δ-AuSn (No. 194), (10-10) slab, t_film = 3.8 Å; MACE-MPA-0 (machine-learned potential); surface energy γ: 0.40 J/m^2
rutile O2W (No. 136), (100) slab, t_film = 15.0 Å; WC; work function φ: 5.93 eV; vs lab value: O2W (P21/c): work function 4.95 eV
As2Be2Ca (No. 164), (11-20) slab, t_film = 7.6 Å; LDA; ionization energy: 4.29 eV
PdPt3Si4 (No. 6), substitutional Co on the Pd site, on 1 of 4 sublattice sites; MACE-MPA-0 (machine-learned potential); substitution energy E_sub: 0.06 eV
zinc blende GeSn, (110) slab, slab thickness 8.8 Å, H-passivated; optB88-vdW; ionization energy: 4.76 eV
InN6Si2YZn2 (No. 1); r2SCAN+rVV10 (remark: doubtful: it includes the strain energy of another functional's geometry); formation energy from the elements: -1.02 eV atom⁻¹
AgCl6Cs2Sc (No. 225), neutral vacancy on the Cs sublattice, 30-atom supercell; AM05; total spin moment per cell: 1 μB; largest on-site spin moment: 0.124 μB
MgO4Sn3, 2D sheet; HSE06 (remark: doubtful); ionization energy: 5.90 eV
cuprite (Cu2O), (111) slab, t_film = 4.9 Å; PBEsol; ionization energy: 5.25 eV; vs lab value: ionisation energy 5.54 eV (cuprite, simple cubic, (111) face, 300 K, photoemission with 6 eV laser light)
Al4As3Sb (No. 215), neutral vacancy on the Sb sublattice, 32-atom cell, chemical potentials of the pure elements; PBEsol+D3(BJ) (remark: doubtful: it includes the strain energy of another functional's geometry); energy of formation: 3.96 eV
rock-salt SiC (Fm-3m), (001) surface, 8.1 Å film; r2SCAN; density of states within about 0.2 eV of the Fermi energy: 0.267 states/eV per atom
Sc3InGaN5 (Cm); SevenNet-0 (machine-learned potential); bulk modulus B0: 196 GPa
Pb5S3SeTe (No. 160), (11-20) slab, t_film = 6.4 Å; LDA; EA: 4.24 eV
CdTe, substitutional Ga on the Cd site, on 1 of 16 sublattice sites; LDA (remark: doubtful: it includes the strain energy of another functional's geometry); substitution energy E_sub: 0.98 eV
Cd2SeTe (R3m), (11-20) surface, 6.8 Å film; HSE06@PBE; computed energy gap: 2.07 eV
hexagonal-diamond Ge (No. 194), (0001) slab, slab thickness 10.1 Å, H-passivated; HSE06; computed energy gap: 0.77 eV
Ga3As2Sb (C2), (100) surface, 6.2 Å film; PW91 (remark: doubtful: it includes the strain energy of another functional's geometry); surface energy γ: 0.54 J/m^2
Co2FeNiPt4 (No. 115); LDA; density of states within about 0.4 eV of the Fermi energy: 1.173 states/eV per atom; spin polarization near EF: -40.68 %; largest on-site spin moment: 2.843 μB
AlB3P4 (No. 12), 2D sheet, 1 monolayer; optB88-vdW; EA: 5.17 eV
zinc-blende GaSb (F-43m), (110) surface, 4.4 Å film; PBE; mean nearest-neighbour (NN) spacing: 2.642 Å; slab thickness between the outermost nuclei: 2.775 Å; closest atom–atom distance: 2.642 Å
As2GaIn (No. 156); HSE06; computed energy gap: 0.46 eV; vs lab value: Ga0.5In0.5As (alloy, F-43m): band gap 0.72 eV (polycrystal, 300 K, direct, n = 5e16 to 2.5e18 cm-3, photoconductivity)
YScInN3 (Imm2); MACE-MPA-0 (machine-learned potential); G_VRH: 105.8 GPa; Hill Young's modulus EH: 263.4 GPa; VRH Poisson's ratio: 0.244; longitudinal wave velocity of the polycrystalline aggregate: 7.131 km s⁻¹; speed of sound (shear waves, polycrystal): 4.148 km s⁻¹; θD from the mean sound velocity: 581.5 K
LaNb2O8Sc (No. 82), neutral vacancy on the O sublattice (site 2 of 2), 24-atom supercell; PBE; greatest distance moved by any host atom: 0.241 Å
In4Ga2Al2Sb3As5 (Amm2); PBEsol; In2GaAlSb4–In2GaAlAs4 mixing energy (Pmm2 endmembers as reference): 18.36 meV atom⁻¹
InGaSb2 (Pmn21), (100) surface, 4.4 Å film; PBEsol; ionization energy: 5.06 eV
GeSi5 (No. 44), (010) slab, slab thickness 11.6 Å, H-passivated; PET-OMat-S (machine-learned potential); excess energy per unit surface area vs. the bulk and free H2 molecules: 0.090 J/m^2
MoNbS4 (No. 12); PET-OMAD-S (machine-learned potential) (remark: doubtful: it includes the strain energy of another functional's geometry); formation energy from the elements: -1.06 eV atom⁻¹
MoN2Ta (No. 164), (10-10) slab, t_film = 7.5 Å; SevenNet-l3i5 (machine-learned potential); surface energy γ: 1.29 J/m^2
VMoGe4 (P21/m), (100) surface, 12.6 Å film; PET-MAD-S 1.6 (machine-learned potential); surface energy γ: 1.78 J/m^2
ZrTiS6, sheet; LDA; direction-averaged hole mass mh (harmonic mean): 0.464 m_e; in-plane ⟨Y2D⟩: 93.93 N/m
CdMgTe2 (P3m1), (11-20) surface, 4.6 Å film; PBE; mean nearest-neighbour (NN) spacing: 2.763 Å; slab thickness between the outermost nuclei: 2.847 Å; closest atom–atom distance: 2.747 Å
AgCu (No. 156), (11-20) slab, t_film = 5.5 Å; r2SCAN; density of states within about 0.2 eV of the Fermi energy: 0.343 states/eV per atom